DFT results

- cinnabar-type HgTe: DFT-LDA volume 28.8 Å³ per atom; vs experiment: HgTe (F-43m): volume = 33.85 Å³/atom (diffraction)
- SnPtS4 (P3m1), -0.8% [11-20] uniaxial strain: PBE+D3(BJ) volume 20.4 Å³ per atom
- Ta2O5 (I4/mmm): GGA-PBEsol volume 18.9 Å³ per atom; vs experiment: Ta2O5 (Pmmm): volume = 12.73 Å³/atom (diffraction)
- Rb2ZnSeSO6 (R-3m): GGA-PBE volume 16.4 Å³ per atom
- HfTaCN (P3m1): rev-vdW-DF2 volume 11.3 Å³ per atom
- SnGeSi4 (C222): PET-MAD-S 1.6 (machine-learned potential) volume 22.8 Å³ per atom
- ordered Cr2S1.5Se1.5 (R3): SevenNet-l3i5 (machine-learned potential) volume 18.8 Å³ per atom
- FeCo2Ni (P4/mmm), (001)-plane biaxial strain: +1.2%: EAM (force field) volume 11.2 Å³ per atom
- CSi7 (P3m1), at 6 GPa: MEAM (force field) volume 16.6 Å³ per atom
- Ga5AlP6 (Cm): GGA-PBEsol volume 20.1 Å³ per atom
- PbCdTe2 (R-3m), (0001)-plane biaxial strain: -0.75%: PET-OMat-S (machine-learned potential) volume 31.8 Å³ per atom
- Au2Bi (P63/mmc): GGA-PBEsol volume 21.2 Å³ per atom; vs experiment: Au2Bi (Fd-3m): volume = 20.87 Å³/atom (diffraction)